First-principles data

| Crystal | Space group | Case | experiment | Theory | Remark | ω_max(Γ) [1/cm] |
|---|---|---|---|---|---|---|
| TlSbF4 | C2 | - | - | PBEsol | without LO-TO splitting | 475 |
| Ta₂Pd intermetallic | I4/mcm, no. 140 | - | - | PET-OMat-S (machine-learned potential) | without LO-TO splitting | 313 |
| niobium nickel silicide (NbNi₂Si) | Fm3̄m, no. 225 | - | - | PBEsol | without LO-TO splitting | 266 |
| C₄H₁₂F₄O₂Se₂Sn₂ | P1̄, no. 2 | - | - | rVV10 | without LO-TO splitting | 3081 |
| BeSnPAs | Cc | - | - | PBEsol | without LO-TO splitting | 584 |
| zirconium niobium molybdenum boride (ZrNb₂MoB₄) | R3̄m, no. 166 | - | - | PET-OMAD-S (machine-learned potential) | without LO-TO splitting | 644 |
| Y₆Sc₂CN | P4/mmm, no. 123 | - | - | SevenNet-0 (machine-learned potential) | without LO-TO splitting | 439 |
| NbRuCo | P63/mmc | - | - | SevenNet-l3i5 (machine-learned potential) | without LO-TO splitting | 226 |
| TiIrGa intermetallic | P6₃/mmc, no. 194 | - | - | PBEsol | without LO-TO splitting | 321 |
| Ta₂Ni₂Al intermetallic | P4/mbm, no. 127 | - | - | EAM (force field) | without LO-TO splitting | 306 |
| molybdenum gallium silicide (Mo₂Ga₃Si) | Fdd2, no. 43 | - | - | SevenNet-0 (machine-learned potential) | doubtful: it relaxed to a cell whose proportions differ from the given one's by over 8%; without LO-TO splitting | 426 |
| tantalum aluminum phosphide (Ta₈AlP₃) | P422, no. 89 | - | - | SevenNet-l3i5 (machine-learned potential) | without LO-TO splitting | 392 |
| PtPd2Cu | P4/mmm | - | - | PET-MAD-S 1.6 (machine-learned potential) | without LO-TO splitting | 227 |
| potassium tantalum oxide (KTaO₂) | R3m, no. 160 | - | - | LDA | without LO-TO splitting | 638 |
| sodium cadmium gallium oxide (NaCd₂GaO₄) | I4̄2m, no. 121 | - | - | PBEsol | without LO-TO splitting | 616 |
| CeZnMg intermetallic | P6₃/mmc, no. 194 | - | - | SevenNet-l3i5 (machine-learned potential) | without LO-TO splitting | 198 |
| CrZr2NbN4 | I-4m2 | - | - | PET-OMat-S (machine-learned potential) | without LO-TO splitting | 549 |
| palladium ruthenium germanide (PdRu₅Ge₃) | Amm2, no. 38 | - | - | MACE-MPA-0 (machine-learned potential) | without LO-TO splitting | 287 |
| lutetium zirconium silicide (LuZrSi₂) | Amm2, no. 38 | - | - | HSE06 | without LO-TO splitting | 366 |
| MgRuIrSn intermetallic | F4̄3m, no. 216 | - | - | MACE-MPA-0 (machine-learned potential) | without LO-TO splitting | 270 |
| PdNiCuSn intermetallic | Pmmm, no. 47 | +1.2% shear strain between [001] and [010] | - | r2SCAN | without LO-TO splitting | 226 |
| CdZn₃S₂Te₂ | R3m, no. 160 | - | - | PET-MAD-S 1.6 (machine-learned potential) | without LO-TO splitting | 321 |
| NbMo intermetallic | Pm3̄m, no. 221 | -1% uniaxial strain along [110] | - | PBEsol | without LO-TO splitting | 261 |
| rubidium zinc cobalt hydride (RbZnCoH₆) | P312, no. 149 | - | - | SevenNet-0+D3(BJ) (machine-learned potential) | doubtful: it relaxed to a cell whose proportions differ from the given one's by over 8%; without LO-TO splitting | 1602 |
| Li₂CdSiS₂Te₂ | C2, no. 5 | - | - | PET-OMat-S (machine-learned potential) | without LO-TO splitting | 488 |
| Ba2Au2Te2Se | C2/m | - | - | PET-OMat-S (machine-learned potential) | without LO-TO splitting | 155 |
| Mo₂Co₄PtGeSi₄ | I4mm, no. 107 | - | - | MACE-MPA-0 (machine-learned potential) | without LO-TO splitting | 399 |
| Mn₂RuC₆P₆ | P3̄1m, no. 162 | - | - | MACE-MPA-0 (machine-learned potential) | without LO-TO splitting | 899 |
| delafossite CuInO₂ | - | -1.5% uniaxial strain along [1-100] | unstrained CuInO2 (3-layer polytype, R-3m): highest zone-centre phonon 678 cm⁻¹ (powder, Raman) | LDA | without LO-TO splitting | 677 |
| Au₂HgGeTe₂S₂ | C2, no. 5 | - | - | PET-OMAD-S+D3(BJ) (machine-learned potential) | without LO-TO splitting | 350 |
| Y₂AuPd₃ intermetallic | P4mm, no. 99 | - | - | SevenNet-0 (machine-learned potential) | without LO-TO splitting | 160 |
| Sr₂Au₂Bi intermetallic | Cmmm, no. 65 | - | - | PBEsol | without LO-TO splitting | 128 |